Computed values

| formula | space group | system | theory | volume [Å³/atom] | expt. |
|---|---|---|---|---|---|
| wurtzite GaAs | - | - | GFN1-xTB (tight binding) | 24.1 | GaAs (F-43m): volume 22.59 Å³/atom (diffraction) |
| B₂Te₅ | No. 87 | - | DFT-PBEsol | 25.4 | - |
| barium titanium tin oxide (Ba₃Ti₂SnO₉) | No. 25 | +3% uniaxial strain along [010] | DFT-PBEsol | 13.3 | - |
| ordered GaSe₀.₇₅S₀.₂₅ | No. 156 | +1% biaxial strain in the (0001) plane | PET-OMat-S+D3(BJ) (machine-learned potential) | 24.0 | - |
| lead germanide (PbGe) | No. 216 | - | DFT-PBE | 33.7 | - |
| 1T-TiTe₂ | - | -2.4% biaxial strain in the (0001) plane | r²SCAN+D3(BJ) | 26.3 | unstrained TiTe2 (P-3m1): volume 26.76 Å³/atom (diffraction) |
| cadmium hafnium titanium oxide (Cd₂HfTiO₆) | No. 146 | - | DFT-PBEsol | 11.9 | - |
| α-Sn | No. 227 | - | BLYP | 40.0 | volume 34.19 Å³/atom (diffraction) |